chalcopyrite LiGaSe2 was studied in r²SCAN, where its atomic volume equals 23 Å³/atom. As measured, LiGaSe2 (Pna21) has a volume of 22.98 Å³/atom (diffraction).
Within HSE06, Ni5GaP in P4/mmm, no. 123 (biaxially strained by +1% in the (100) plane) is found to have a calculated energy band gap of 0.0 eV.
Within r²SCAN, PtAgCuAl in Pmmm, no. 47 (biaxially strained by +1.6% in the (001) plane, cell otherwise fixed) is found to have a density of states within about 0.2 eV of the Fermi energy of 0.348 states/eV per atom, a mean Fermi velocity ⟨v_F⟩ of 7.715 10⁵ m/s, a strain energy of 8.201 meV/atom and an average in-plane normal stress (+ tensile, − compressive) of 5.619 GPa.
Al3In2As2Sb3 in Cm, no. 8 was studied in PET-OMat-S (machine-learned potential), where its atomic volume equals 30 Å³/atom.
CI3F3Ge in C2/m, no. 12 was studied in r²SCAN+D3(BJ)-ATM, where its E_f equals -1.1 eV/atom.
SmSnO in P4/nmm was studied in HSE12s, where its magnetic moment per atom equals 1.7 μB per atom.
Sc2TeSe in Cm, no. 8 was studied in SevenNet-l3i5 (machine-learned potential), where its B_0 equals 73 GPa.
Within r²SCAN, C12H16Cl2AuN4O2 in P-1, no. 2 (biaxially strained by +0.8% in the (001) plane) (remark: doubtful: the average over energy may be far from the value at the Fermi level itself, and can even change the other way) is found to have a density of states within about 0.4 eV of the Fermi energy of 0.074 states/eV per atom.
Within PBEsol, Pt6GeSi2 in Fmmm is found to have a density of states within about 0.2 eV of the Fermi energy of 0.258 states/eV per atom.
Cu3Te2 in Cmcm, no. 63 was studied in PET-OMat-S (machine-learned potential), where its atomic volume equals 19 Å³/atom.
Within MACE-MPA-0 (machine-learned potential), Sr5CaO6 in C2/m, no. 12 (biaxially strained by -3% in the (010) plane) is found to have an atomic volume of 16 Å³/atom.
Within SCAN, Ba2GaTaO6 in Fm-3m, no. 225 is found to have an E_f of -3.1 eV/atom.
Ba5Sb2OSe in P4/mmm, no. 123 was studied in MACE-MPA-0 (machine-learned potential), where its atomic volume equals 38 Å³/atom.
Within r²SCAN, N in P42/mnm, no. 136 (remark: doubtful: it includes the strain energy of another functional's geometry) is found to have a relative energy E_rel (reference: P63/mmc structure) of -9.14 meV/atom.
AlNbF8 in Amm2, no. 38 was studied in rev-vdW-DF2 (remark: doubtful), where its m_h* (harmonic average over directions) equals 9.053 mₑ.
LaLu2TaO7 in Cmcm, no. 63 (biaxially strained by +1.5% in the (001) plane) was studied in SCAN+rVV10, where its median of the optical transition energies equals 8.938 eV.
Within PBEsol, Lu3TiO in Pm-3m, no. 221 is found to have a density of 10.06 g cm⁻³, a ⟨d_NN⟩ of 2.489 Å, a lattice parameter along the a axis of 4.598 Å and an average distance from the Lu site to its 2 nearest neighbors of 2.299 Å.
Within r²SCAN+D3(BJ), LaFCl2 in P63/mmc, no. 194 (biaxially strained by +1.6% in the (0001) plane) (remark: doubtful: two programs disagree under rev-vdW-DF2) is found to have a calculated minimum direct energy gap of 4.655 eV.
Within r²SCAN, Li3NbS3Se in R3m, no. 160 is found to have an atomic volume of 28 Å³/atom.
LiRuS3 in R-3, no. 148 was studied in PBEsol, where its atomic volume equals 17 Å³/atom.
scheelite-type YVO4 was studied in vdW-DF, where its calculated minimum direct energy gap equals 2.928 eV. As measured, YVO4 (I41/amd) has a band gap of 3.7 eV (host lattice of activated phosphor).
Within PET-OMAD-S+D3(BJ) (machine-learned potential), C6H4N2Se in P21/c, no. 14 (pressurized to 6 GPa) is found to have a lowest optical phonon frequency at Γ (imaginary shown as negative) of 43.96 1/cm.
Mn3Co3Ni2 in Immm, no. 71 (biaxially strained by +3% in the (100) plane) was studied in PBEsol, where its d_max from Mn to its first coordination shell equals 2.822 Å and its relative change in the (100) interplanar spacing equals -4.080 %.
MgPt4Zn3 in I4/mmm, no. 139 was studied in r²SCAN, where its lattice parameter along the a axis equals 4.066 Å, its unit-cell edge length c equals 14.00 Å, its density equals 14.36 g cm⁻³, its ⟨d_NN⟩ equals 2.668 Å, its distance from zinc to the closest atom in its first coordination shell equals 2.655 Å and its d_max from Zn to its first coordination shell equals 2.875 Å.
Within WC, YAgSn in P63mc, no. 186 (biaxially strained by +2.4% in the (0001) plane) is found to have a density of states within about 0.2 eV of the Fermi energy of 0.180 states/eV per atom.
Co4Ni3Ga in I4/mmm, no. 139 (biaxially strained by -0.5% in the (001) plane) was studied in r²SCAN, where its density of states within about 0.2 eV of the Fermi energy equals 0.800 states/eV per atom, its spin polarisation near the Fermi level equals -63.74 % and its largest atomic spin magnetic moment equals 1.838 μB.
Within rVV10, C5H5NO3 in Pnma, no. 62 (pressurized to 2 GPa) is found to have a calculated energy band gap of 3.5 eV.
Within r²SCAN, CuAlSeS in P-4 is found to have an atomic volume of 20 Å³/atom.
Within SevenNet-0 (machine-learned potential), Li3CoC4 in Immm, no. 71 (remark: without LO-TO splitting) is found to have an ω_max(Γ) of 1620 1/cm.
Within PBEsol, Ba3Nb2SnO9 in P-3m1, no. 164 (biaxially strained by +2% in the (10-10) plane, cell otherwise fixed) is found to have a density of states within about 0.4 eV of the Fermi energy of 0.294 states/eV per atom, a strain energy of 12.32 meV/atom and an average in-plane normal stress (+ tensile, − compressive) of 7.243 GPa.
KRb3I4 in Cmmm, no. 65 was studied in r²SCAN-L, where its average electron effective mass equals 0.36 mₑ.
Ag5Si in Amm2, no. 38 was studied in PBEsol, where its atomic volume equals 16 Å³/atom.